Computed values

compound	symmetry	case	theory	remark	result	experiment
3R-zirconium dichloride	-	-	diffusion Monte Carlo on cohesion (with LDA's fixed nodes, against r²SCAN+rVV10)	-	change in cohesive energy on going from DFT to diffusion QMC -0.02 eV atom⁻¹	-
Fr<sub>2</sub>BeVF<sub>6</sub>	Pmc2<sub>1</sub>	-	r²SCAN+U	-	net spin moment 0.00 Bohr magnetons per atom	-
OsGa2As6	P-1	-	DFT-r2SCAN	-	heat of formation -0.14 eV atom⁻¹	-
Pd<sub>2</sub>PbSn<sub>3</sub>	R3m	-	DFT-r2SCAN	-	ρ<sub>calc</sub> 9.15 g cm⁻³; energy relative to the most stable decomposition products 40 meV atom⁻¹; cohesive energy 3.76 eV atom⁻¹; DOS at E<sub>F</sub> 0.38 per eV per atom	-
potassium ferrite	Fd-3m	-	r²SCAN+U	-	largest site-resolved magnetic moment 3.62 Bohr magnetons; magnetisation μ<sub>0M</sub> 0.00 T; energy by which FM order is favored over the best competing order -425 meV per magnetic atom	KFeO2 (Pbca): ordered moment = 3.91 μB (for Fe, neutron powder diffraction)
Ca<sub>2</sub>MnRuGe<sub>2</sub>	P-4m2	-	DFT-r2SCAN	-	volume 20.4 Å3/atom	-
Tb<sub>2</sub>NiSb<sub>4</sub>	P-4m2	compare: elements	RPBE	4f levels left out	V<sub>0</sub> (RPBE) 25.95 Å3/atom; RPBE enthalpy of formation ΔH<sub>f</sub> at 0 K -0.723 eV atom⁻¹	-
Dy<sub>3</sub>IrAl<sub>3</sub>Si<sub>2</sub>	P-62m	-	DFT-PBE	-	heat of formation -0.86 eV atom⁻¹	-
BC<sub>2</sub>N	P3m1	-	DFT-r2SCAN	-	net spin moment 0.00 Bohr magnetons per atom	-
ordered Sr<sub>0.5</sub>Ca<sub>0.5</sub>Br<sub>2</sub>	P2/m	-	optB86b-vdW	-	volume 34.3 Å3/atom	-
PbBiFeS<sub>4</sub>	P-1	-	a learned potential, on a structure that the potential relaxed and DFT didn't	-	volume of the MLFF-optimized structure without DFT optimization 24.78 Å3/atom; MLFF formation energy E<sub>form</sub> of the MLFF-optimised structure without DFT re-optimisation -0.361 eV atom⁻¹; energy relative to competing phases from a machine-learning potential, on a geometry optimized with the potential but not with DFT 115 meV atom⁻¹	-
Gd<sub>6</sub>FeBi<sub>2</sub>	P-62m	-	r²SCAN+rVV10	-	heat of formation -0.57 eV atom⁻¹	-
Ti<sub>6</sub>AlGe	Amm2	-	DFT-r2SCAN	-	net spin moment 0.00 Bohr magnetons per atom	-
ThAuAs<sub>2</sub>	I4/mmm	-	DFT-r2SCAN	-	ρ<sub>calc</sub> 11.10 g cm⁻³; energy relative to the most stable decomposition products 65 meV atom⁻¹; cohesive energy 4.64 eV atom⁻¹; DOS at E<sub>F</sub> 0.23 per eV per atom	-
GdPt<sub>4</sub>In	F-43m	-	DFT-PBE	-	ρ<sub>calc</sub> 15.53 g cm⁻³; energy relative to the most stable decomposition products -12 meV atom⁻¹; cohesive energy 5.50 eV atom⁻¹; DOS at E<sub>F</sub> 0.61 per eV per atom	-
Ni2Sb3Te	P21	-	DFT-r2SCAN	-	heat of formation -0.17 eV atom⁻¹	-